Calculated properties

Within HSE06, YScO3 (R-3c) is found to have a calculated energy gap of 5.4 eV. As measured, YScO3 (phase not stated) has a band gap of 5.8 eV (film, co-sputtered on Ge).
Within RPBE, Zr6BiSb (P-6m2) (keeping the Ti6BiSb lattice) is found to have an electronic density of states near the Fermi level (within about 0.2 eV) of 0.889 states/eV per atom.
Ti4VCN4 (Immm) (+0.8% biaxial strain in the (001) plane) was studied in PBE, where its electronic density of states near the Fermi level (within about 0.2 eV) equals 0.492 states/eV per atom.
Within HSE06@PBE, In3GaTe2Se2 (P3m1) (+0.8% biaxial strain parallel to (0001)) (remark: doubtful: a single step from semilocal orbitals may not be sound here) is found to have a calculated min. direct gap of 0.273 eV.
Sr2MgReO6 (Fm-3m) was studied in r2SCAN, where its electronic density of states near the Fermi level (within about 0.2 eV) equals 0.326 states/eV per atom, its spin polarization around the Fermi energy equals 99.29 %, its Voigt–Reuss–Hill shear modulus equals 76.60 GPa, its VRH-averaged elastic modulus E equals 195.8 GPa, its elastic stiffness coefficient c11 equals 239.1 GPa and its elastic stiffness coefficient c12 equals 101.3 GPa.
PbZrO3 (I4/m) was studied in PBEsol+U, where its m_e* equals 0.41 m_0.
Within PBEsol, Sc2ZnSi (P4/mmm) (external pressure of 1.5 GPa) is found to have a cell parameter a of 3.323 Å, a unit cell dimension c of 6.260 Å, a density ρ of 4.406 g/cc, a mean nearest-neighbor separation of 2.819 Å, a minimum first-shell distance around Si of 2.814 Å and a longest Si–X distance (X = first-shell neighbor) of 3.323 Å.
gray tin (Sn) was studied in PBE (remark: without LO-TO splitting), where its highest Γ-point phonon frequency equals 175 1/cm. In the lab, Sn (diamond cubic (alpha-Sn), Fd-3m) shows a highest zone-centre phonon of 198 cm⁻¹ (film, 300 K, Raman spectroscopy).
Within WC, Zn3S2Se (P3m1) (under biaxial strain of +2% in the (0001) plane, other dimensions fixed) is found to have a calculated min. direct gap of 1.578 eV.
Within LDA, NaScHf2O6 (Pmm2) is found to have a calculated energy gap of 2.9 eV.
Lu3ZrN4 (Pm-3m) was studied in PBE (remark: doubtful), where its electronic density of states near the Fermi level (within about 0.2 eV) equals 0.133 states/eV per atom.
CoNiSi2 (Pmm2) (strained +3% in shear between [001] and [010]) was studied in PBE, where its mean nearest-neighbor separation equals 2.349 Å, its minimum first-shell distance around Ni equals 2.352 Å and its longest Ni–X distance (X = first-shell neighbor) equals 2.382 Å.
antiperovskite Ni3ZnN was studied in PBE, where its electronic density of states near the Fermi level (within about 0.2 eV) equals 0.674 states/eV per atom.
Within r2SCAN, Hg2TeS (Fmmm) is found to have a density ρ of 8.807 g/cc, a mean nearest-neighbor separation of 2.769 Å, a cell parameter a of 7.344 Å, a b lattice parameter of 8.968 Å, a unit cell dimension c of 12.85 Å and a mean first-shell distance at the Hg site of 3.286 Å.
Within PET-MAD-S 1.6 (machine-learned potential), ScGaAl2N4 (P3m1) is found to have a formation energy per atom of -1.4 eV per atom.
NbAl (Cmme) was studied in LAK, where its calculated energy gap equals 0.0 eV.
Within MACE-MPA-0 (machine-learned potential), CsCrP2Se7 (C2) (uniaxial ε_[100] = +1%, ε_⊥ = 0) is found to have a total energy per atom referenced to zero strain of 0.429 meV/atom and a σ (uniaxial, tension positive) of 0.434 GPa.
Within PBEsol, WTeMoO9 (P-3m1) (P-3m1 order with 100% unlike pairs) (remark: doubtful) is found to have a directionally averaged hole effective mass (harmonic mean) of 1.513 m_0.
PdRuSi (P-62m) was studied in PET-OMat-S (machine-learned potential), where its lowest zone-center optical phonon frequency (negative if imaginary) equals 53.65 1/cm.
Tl2CS (R-3m) (on the lattice of In2CS) was studied in RPBE, where its density of states at the Fermi level equals 0.446 states/eV per atom and its average band velocity magnitude at E_F equals 7.086 10⁵ m/s.
Within PBEsol, TiSiO4 (Cmmm) (+3% [001] uniaxial strain) (remark: doubtful) is found to have a static k value of 102. As measured, Ti0.5Si0.5O2 (alloy) has a static permittivity of 23 (sol-gel film calcined at 600 C, 0.5 kHz to 13 MHz, approximate).
WVO4 (I-4m2) was studied in PBE, where its density ρ equals 6.777 g/cc, its mean nearest-neighbor separation equals 1.966 Å, its cell parameter a equals 3.912 Å, its unit cell dimension c equals 9.566 Å and its ⟨d_NN⟩ (W site, 6-fold coordination) equals 1.966 Å.
Within r2SCAN+D4, CdMg4S3Se2 (R3m) is found to have an average volume per atom of 24 Å³ per atom.
Within PET-OMat-S (machine-learned potential), Al3Ni2 (R-3m) (+2% [0001] uniaxial strain) is found to have an average volume per atom of 14 Å³ per atom.
A sheet of CoCrS2Br2 (+1% biaxial strain in its plane) was studied in PBE, where its mean nearest-neighbor separation equals 2.367 Å, its thickness t measured between outermost atomic centres equals 5.518 Å, its minimum first-shell distance around S equals 2.270 Å and its longest S–X distance (X = first-shell neighbor) equals 2.394 Å.
Within PBEsol, Fe2GaP (P21) (+1.5% biaxial strain in the (001) plane) is found to have an average volume per atom of 12 Å³ per atom.
Mg5ZnO6 (P31m) (+1% biaxial strain parallel to (10-10)) was studied in PBEsol, where its average volume per atom equals 12 Å³ per atom.
Within PBEsol, a 2D sheet of VS2 (in-plane uniaxial ε = +1.5%, ⊥ shortest lattice translation) is found to have a spin polarization around the Fermi energy of -13.14 %, a maximum site-projected spin moment of 0.702 μB, a total energy per atom referenced to zero strain of 1.813 meV/atom and an in-plane uniaxial stress (+ tensile, − compressive) of 1.433 N/m.
Within PBEsol, HfWN2 (P-6m2) (-1.2% [0001] uniaxial strain) is found to have an average volume per atom of 11 Å³ per atom.
Hf3TiN4 (I4/mmm) (+2.4% biaxial strain in the (001) plane) was studied in PBE, where its relative change in the (001) interplanar spacing equals -0.928 %.
WMo3N4 (P3m1) (P3m1 atomic arrangement with 6% mixed pairs) was studied in PBE (remark: doubtful: it includes the strain energy of another functional's geometry), where its energy relative to the P-3m1 ordering equals -19.88 meV/atom.
TaNb4N5 (R-3m) was studied in PET-OMat-S (machine-learned potential) (remark: without LO-TO splitting), where its highest Γ-point phonon frequency equals 520 1/cm.